Simulation summary

Crystal, Space group, System, Method, Remark, Result, measured
TaWMo4CuIr, Pmm2, -, DFT (PBEsol), -, volume 15 Å³/atom, -
Lu3InC, Pm-3m, -0.8% biaxial strain in the (110) plane, DFT (r2SCAN), -, volume 21 Å³/atom, -
BaTiSb2, Cmcm, -, DFT (r2SCAN), -, density 5.575 g/cm³; mean distance to the nearest neighbour 2.904 Å; lattice constant a 4.856 Å; lattice constant b 19.12 Å; lattice constant c 5.501 Å; mean distance from the Sb site to its first shell of neighbours 2.736 Å, -
Pb3SeTe2, P-3m1, -, vdW-DF-C09, -, formation energy -0.5 eV/atom, -
Ba2NbMoO6, Fm-3m, at 20 GPa, DFT (PBEsol), not the ground state, largest spin moment on one atom 0.003 μB, -
MgPbSeTe, Pmm2, -, PET-MAD-S 1.6 (machine-learned potential), -, bulk modulus 33 GPa, -
CsAgCdS2, P2/c, -, OFR2, -, hole mass (harmonic mean over directions) 1.067 m_e, -
BaAl2In2O7, P63/m, at 4.5 GPa, rev-vdW-DF2, doubtful, hole mass (harmonic mean over directions) 1.823 m_e, -
SiI3F, Pnma, at 4.5 GPa, HSE06+D3(BJ), -, theoretical smallest direct gap 3.652 eV, -
CoIn2, Fm-3m, -, hybrid DFT (HSE06), "doubtful: a missing or small moment may come from starting with too little spin, or none", volume 19 Å³/atom, CoIn2 (Fddd): volume = 18.46 Å³/atom (diffraction)
Bi3RuAl2O9, P-3m1, -, DFT (PBEsol), -, volume 11 Å³/atom, -
Mo2TiSe3Te3, P3m1, on the lattice of Zr2TiSe3Te3, r2SCAN+rVV10, -, mean distance to the nearest neighbour 2.697 Å; mean distance from the Mo site to its 6 nearest neighbours 2.671 Å, -
Sr2TeSe2, I4/mmm, at 2 GPa, DFT (PBEsol), -, hole mass (harmonic mean over directions) 0.470 m_e, -
Ca2Y3ScO8, Cm, -, DFT (r2SCAN), -, theoretical band gap 3.6 eV, -
HfV2N, Cmmm, on the lattice of HfTi2N, DFT (r2SCAN), -, mean distance to the nearest neighbour 2.123 Å; mean distance from the V site to its 2 nearest neighbours 2.066 Å, -
Ti3Fe4Ga, P4/mmm, "+4.5% biaxial strain in the (001) plane, other dimensions held", DFT (r2SCAN), doubtful, density of states within about 0.2 eV of the Fermi level 0.579 states/eV per atom, -
LaYO3 (lanthanum yttriate), P2/c, -, HISS, -, electron effective mass 1.40 m_e, -
InGa4Al2Sb7, R3m, -, DFT (PBEsol), -, theoretical band gap 0.0 eV, -
Ge3ZnS4, R-3m, on the lattice of Sn3ZnS4, DFT (PBEsol), -, theoretical smallest direct gap 0.478 eV, -
HfTi2Fe3Rh3Ga3, Imm2, on the lattice of HfTi2Fe3Co3Ga3, hybrid DFT (HSE06), doubtful, theoretical band gap 0.9 eV, -
V3In2, R-3m, at 2 GPa, DFT (PBEsol), -, density of states within about 0.2 eV of the Fermi level 0.880 states/eV per atom, -
Co2Au2CuSb, P-6m2, -, DFT (r2SCAN), -, density of states within about 0.2 eV of the Fermi level 0.503 states/eV per atom; spin polarisation near the Fermi level -49.99 %; largest spin moment on one atom 1.863 μB, -
InAl3As4, P2/c, -, MACE-MPA-0 (machine-learned potential), -, formation energy -0.2 eV/atom, -
C7H8N4S, P21, at 1 GPa, HSE06+D3, -, theoretical band gap 3.5 eV, -
Li4CdN2, C2/m, "+2.4% biaxial strain in the (0001) plane, other dimensions held", r2SCAN+D4, -, onset of strong absorption (10 per μm) 2.281 eV; reflectance at 589 nm 27.54 %; refractive index at 589 nm 3.193; refractive index at 193 nm 1.430; extinction coefficient at 193 nm 1.129, -
Cu2Cr3SbSe8, R-3m, spins up-up-down, OFR2, -, largest spin moment on one atom 2.850 μB; energy relative to the parallel start 34.09 meV per Cr atom, -
Ca2Ni4AgSn3, P-4m2, -, r2SCAN+rVV10, -, formation energy -0.3 eV/atom, -
Nb2Ni2GeSi, Pmc21, -, DFT (PBEsol), -, formation energy -0.7 eV/atom, -
ZrVMoGa4, I-4m2, -, hybrid DFT (HSE06), -, volume 16 Å³/atom, -
Ba3Sr3Ir3Al2Ga, Cm, -1.6% uniaxial strain along [010], DFT-LDA, -, density of states within about 0.4 eV of the Fermi level 0.823 states/eV per atom, -
Ge3Bi2Se3Te3, R3m, -, r2SCAN+rVV10, -, lattice constant a 4.137 Å; lattice constant c 63.08 Å; density 6.689 g/cm³; mean distance to the nearest neighbour 2.840 Å, -
Pt2NiAl3, Ibam, -, TM, -, reflectance at 589 nm 66.12 %; refractive index at 589 nm 2.585; extinction coefficient at 589 nm 4.203; refractive index at 193 nm 1.043; extinction coefficient at 193 nm 1.792, -